DFT results

With HSE03, we obtain for monoclinic Ga2Si2O7 (P21/c) a calculated widest gap near the Fermi level of 5.538 eV and a calculated gap between filled and empty levels of 5.538 eV.

Calculations on the point defect Pt_As in tetragonal CdAs2 (I4122) (1/16 substitution) with DFT (r2SCAN) yield a calculated widest gap near the Fermi level of 0.379 eV and a calculated gap between filled and empty levels of 0.000 eV. Experiment gives undoped CdAs2 (I4122) a band gap of 0.99 eV (300 K, optical absorption).

Calculations on tetragonal SrTiO3 (I4/mcm) with hybrid DFT (HSE06) yield a calculated widest gap near the Fermi level of 3.383 eV and a calculated gap between filled and empty levels of 3.383 eV. In experiments on it, the band gap is 3.26 eV (perovskite, single crystal, 3 K, optical absorption).

With TASK, we obtain for the point defect C_N (site 3 of 3) in orthorhombic B3N2P (C222) (1/8 substitution) a calculated widest gap near the Fermi level of 0.933 eV and a calculated gap between filled and empty levels of 0.000 eV.

Calculations on As substituting for O (4-fold site) in hexagonal Gd2O3 (P-3m1) (1 in 18) with HISS yield a calculated widest gap near the Fermi level of 2.086 eV, a calculated gap between filled and empty levels of 1.619 eV, a net spin moment of the cell of 85 μB and a largest spin moment on one atom of 6.963 μB. As measured, undoped Gd2O3 (Ia-3) has a band gap of 5.6 eV.

Calculations on the point defect Ir_Si in hexagonal Bi2Si3O9 (P63/m) (1/6 substitution) with DFT-PBEsol (remark: doubtful) yield a calculated widest gap near the Fermi level of 0.722 eV.

Calculations on Rb2Ag2GeS4 (C2/c) with rMS-RPBEl yield a calculated widest gap near the Fermi level of 2.451 eV and a calculated gap between filled and empty levels of 2.451 eV.

Calculations on the point defect Li_Mg (4-fold site) in tetragonal Mg3BN3 (P4/mmm) (1/24 substitution) with TASK (remark: doubtful) yield a calculated widest gap near the Fermi level of 1.405 eV.

Calculations on a neutral Cd vacancy (site 4 of 4) in Mg3Cd4S6Se (Cm) (28-atom cell) with hybrid DFT (HSE06) yield a calculated widest gap near the Fermi level of 1.765 eV, a calculated gap between filled and empty levels of 0.548 eV, a net spin moment of the cell of 2 μB and a largest spin moment on one atom of 0.432 μB.

With DFT (r2SCAN), we obtain for the point defect As_Se (next to 1 In and 3 Zn) in rhombohedral Zn3InAlSe6 (R3) (1/18 substitution) a calculated widest gap near the Fermi level of 1.727 eV and a calculated gap between filled and empty levels of 0.000 eV.

With hybrid DFT (HSE06), we obtain for rhombohedral Ga6AlP7 (R3m) a calculated widest gap near the Fermi level of 2.252 eV and a calculated gap between filled and empty levels of 2.252 eV.

Calculations on the point defect Ti_i^{0} in monoclinic CuTi2O5 (C2/c) (supercell size: 32 atoms) with hybrid DFT (HSE06) yield a calculated widest gap near the Fermi level of 1.102 eV, a calculated gap between filled and empty levels of 1.102 eV, a net spin moment of the cell of 0.000 μB and a largest spin moment on one atom of 0.000 μB.